Zr6N [P-31m] / PET-OMat-S (machine-learned potential) / volume: 20.7 Å³ per atom
La3InGe [Fmmm] / DFT-LDA / volume: 28.4 Å³ per atom
RbTlS [C2/m] / PET-OMat-S+D3(BJ) (machine-learned potential) / volume: 34.8 Å³ per atom
DyCuAs2 [P4/nmm] / r2SCAN meta-GGA / volume: 18.7 Å³ per atom; vs measured: volume 18.57 Å³/atom (295 K, diffraction)